We ran PBEsol on the O_F defect in BaPbF₆ (R-3m, No. 166) (4.17% O) and found that its net spin moment of the cell is 1 μB and its largest spin moment on one atom is 0.865 μB.

When CuCdGaS₃ (Cm, No. 8) is calculated with WC (remark: doubtful: it includes the strain energy of another functional's geometry), the formation energy is -0.59 eV/atom.

When the neutral Vac_N defect (site 3 of 6) in TaW₃Mo₂N₆ (P3m1, No. 156) (48-atom cell) is calculated with HSE06, the density of states within about 0.4 eV of the Fermi level is 0.501 states/eV per atom.

We ran HSE06 on the (100) surface plane of CsTl₂NbTe₄ (I-42m, No. 121) (8.2 Å film) and found that its ionization energy is 5.72 eV.

We ran LDA on the In_Al defect (next to 3 P and 1 Si) in AlSiP (P3m1, No. 156) (1 in 18) and found that its theoretical widest gap near the Fermi level is 1.030 eV and its theoretical gap between filled and empty levels is 1.030 eV.

When the (101) surface of TiAu4 (I4/m) (13.5 Å film) is calculated with HSE06, the work function is 5.03 eV.

When the Ni_Rh defect in LaRhC₂ (P4₁, No. 76) (1 in 8) is calculated with HSE06, the substitution energy is 0.54 eV.

When Sr₂IrGe (Amm2, No. 38) is calculated with r2SCAN+SOC, the theoretical band gap is 0.00 eV.

We ran HSE06 on Y3IrCu2Al3 (P-62m) and found that its theoretical band gap is 0.00 eV.

When the (100) surface plane of Pt₇SnSb₂ (I4/mmm, No. 139) (5.9 Å film) is calculated with r2SCAN, the work function is 4.71 eV.

When a neutral H interstitial in YNi4Cu8 (C2/m) (26-atom cell) is calculated with r2SCAN+rVV10, the density of states within about 0.4 eV of the Fermi level is 0.541 states/eV per atom.

We ran HSE06 on Ga substituting for Si (9-fold site) in ScRuSi (P-62m) (1 in 9) and found that its density of states within about 0.4 eV of the Fermi level is 0.122 states/eV per atom.

We ran GFN1-xTB (tight binding) on InAl₄BP₆ (Cm, No. 8) and found that its volume is 20.7 Å³/atom.

When Y2Zn2Pb (P4/mbm) is calculated with PBEsol, the volume is 22.5 Å³/atom.

We ran r2SCAN+rVV10 on the neutral Vac_Cd defect (site 3 of 3) in Cd₃ZnS₂Te₂ (P3m1, No. 156) (32-atom cell) and found that its theoretical widest gap near the Fermi level is 0.927 eV and its theoretical gap between filled and empty levels is 0.000 eV.

We ran PBEsol+DMFT on Ag2MnSnS4 (I-42m) and found that its largest lasting moment of a d shell in the paramagnet is 4.766 μB and its largest instantaneous moment of a d shell is 4.792 μB.

When the Bi_In defect in Ba₄In₂O (I4₁/amd, No. 141) (1 in 8) is calculated with r2SCAN, the lattice constant c is 31.52 Å, the mean distance from the doped site to its 12 nearest neighbours is 3.853 Å and the change in volume per atom is 1.079 %.

When the (110) surface plane of ordered Ta₀.₈Nb₀.₂Mo (P4/mmm, No. 123) (9.0 Å film) is calculated with HSE06 (remark: doubtful: it includes the strain energy of another functional's geometry), the surface energy is 2.93 J/m2.

We ran HSE06 on the (100) surface plane of Sc₃AuO₆ (P-1, No. 2) (12.7 Å film) and found that its surface energy is 1.39 J/m2.

We ran r2SCAN on the (11-20) surface plane of Sr₂FeAuO₆ (R-3, No. 148) (5.6 Å film) (remark: not the ground state) and found that its electron affinity is 5.09 eV.

When MgHgSi2As4 (Ama2) is calculated with r2SCAN, the volume is 24.0 Å³/atom.

When a neutral Ni-on-Ti antisite in Sc2TiNi9 (P4/mmm) (48-atom cell, from the pure elements) is calculated with MACE-MPA-0 (machine-learned potential), the formation energy is 2.43 eV.

When the (001) surface of MgSnGe2O6 (C2/c) (5.4 Å film) is calculated with HISS, the theoretical band gap is 5.17 eV.

In experiments on bulk Li2TeS3 (P21/c), the optical gap is 1.95 eV (at an unstated temperature, from the optical absorption spectrum). We ran PBEsol on the (001) surface of Li2TeS3 (P21/c) (11.5 Å film) and found that its theoretical smallest direct gap is 0.994 eV.

We ran MACE-MPA-0 (machine-learned potential) on the (111) surface plane of Ni₆BSn₂ (Fm-3m, No. 225) (17.4 Å film) and found that its surface energy is 1.32 J/m2.

We ran HSE06 on RbK₃Na₂Li₂Te₄ (Fmm2, No. 42) and found that its mean distance from Rb to its 9 nearest neighbours is 3.711 Å.

We ran PET-OMat-S (machine-learned potential) on ordered GaSb₀.₅P₀.₅ (Pmc2₁, No. 26) and found that its energy of mixing from GaP and GaSb in the P63mc structure is 45.93 meV/atom.

When Pt3Ag2 (I4/mmm) is calculated with TASK, the theoretical band gap is 0.00 eV.

We ran r2SCAN on Pt₄Sn₃GeSe₄ (P1, No. 1) and found that its volume is 20.4 Å³/atom.

In the lab, BaB6 (Pm-3m) shows a work function of 3.45 eV (Richardson constant 16 A/cm2K2). When the (311) surface plane of BaB₆ (Pm-3m, No. 221) (6.4 Å film) is calculated with PBEsol, the work function is 3.52 eV.

We ran r2SCAN+SOC on AgIn₈ (I4/mmm, No. 139) and found that its volume is 24.8 Å³/atom.

When the neutral Te_Se defect (site 1 of 3) in Pt₃SSe₃Te₂ (Cm, No. 8) (27-atom cell, from the pure elements) is calculated with r2SCAN+D3(BJ), the formation energy is 0.27 eV.